First-principles data

DFT-HSE06 gives CuBe2BS4 (I-42m) an average volume per atom of 14.2 Å^3/atom.
DFT-HSE06 predicts that lithium strontium niobium oxide (LiSr3NbO6) (R-3c) has an average volume per atom of 14.0 Å^3/atom.
r2SCAN+rVV10 gives CaB4O7 (R-3) an average volume per atom of 10.1 Å^3/atom.
DFT-HSE06 gives cubic BaTiO3 (Pm-3m) an average volume per atom of 12.6 Å^3/atom. In experiments on BaTiO3 (Pm-3m), the volume is 13.14 Å³/atom (298 K, diffraction).
DFT-r2SCAN predicts that LiY2Ti2O5S2 (Immm) has an average volume per atom of 14.0 Å^3/atom. As measured, it has a volume of 13.95 Å³/atom (diffraction).
DFT-r2SCAN predicts that Li8B18O (C2/m) has an average volume per atom of 8.9 Å^3/atom.
DFT-r2SCAN predicts that BaBr2Cl4 (P2/m) has an average volume per atom of 33.3 Å^3/atom.
DFT-r2SCAN gives TlSbSe2 (R3m) an average volume per atom of 29.2 Å^3/atom. As measured, TlSbSe2 (Cmmm) has a volume of 28.21 Å³/atom (diffraction).
DFT-r2SCAN predicts that Rb2GeS3 (C2/m) has an average volume per atom of 31.0 Å^3/atom. As measured, it has a volume of 30.40 Å³/atom (296 K, diffraction).
r2SCAN+rVV10 gives chalcopyrite AgGaS2 (I-42d) an average volume per atom of 21.2 Å^3/atom. When it is measured, the volume is 21.30 Å³/atom (diffraction).
r2SCAN+rVV10 predicts that mercury tin chloride (Hg2SnCl6) (I-4) has an average volume per atom of 31.3 Å^3/atom.
DFT-r2SCAN gives calcium aluminum thorium oxide (CaAl2ThO6) (P2_1/m) an average volume per atom of 10.5 Å^3/atom.
DFT-r2SCAN gives lithium titanium phosphide (LiTi3P4) (R-3m) an average volume per atom of 16.4 Å^3/atom.
r2SCAN+rVV10 predicts that TlTaOI4 (C2/m) has an average volume per atom of 31.8 Å^3/atom.
r2SCAN+D4 predicts that copper niobium chloride (CuNbCl6) (Cm) has an average volume per atom of 24.4 Å^3/atom.
r2SCAN+rVV10 predicts that ordered K0.5Li0.5As (C222_1) has an average volume per atom of 25.5 Å^3/atom.
DFT-r2SCAN predicts that the Nb-Ni-Ga compound NbNi5Ga4 (P6_3/mmc) has an average volume per atom of 12.5 Å^3/atom.
r2SCAN+rVV10 predicts that KNa2(BF4)F2 (I-4m2) has an average volume per atom of 13.4 Å^3/atom.
r2SCAN+rVV10 gives Cs2YSe6 (R-3) an average volume per atom of 31.6 Å^3/atom.
DFT-r2SCAN gives AgBiO3 (R-3) an average volume per atom of 14.7 Å^3/atom. When it is measured, the volume is 14.81 Å³/atom (diffraction).
DFT-r2SCAN gives the Sc-Tc compound ScTc (Pm-3m) an average volume per atom of 17.1 Å^3/atom.
DFT-r2SCAN gives Ca2Hg2Te (R-3m) an average volume per atom of 29.1 Å^3/atom.
DFT-r2SCAN predicts that the Nb-Sn compound Nb2Sn (Pnma) has an average volume per atom of 19.1 Å^3/atom.
r2SCAN+rVV10 gives Rb6HCl3 (P3m1) an average volume per atom of 43.2 Å^3/atom.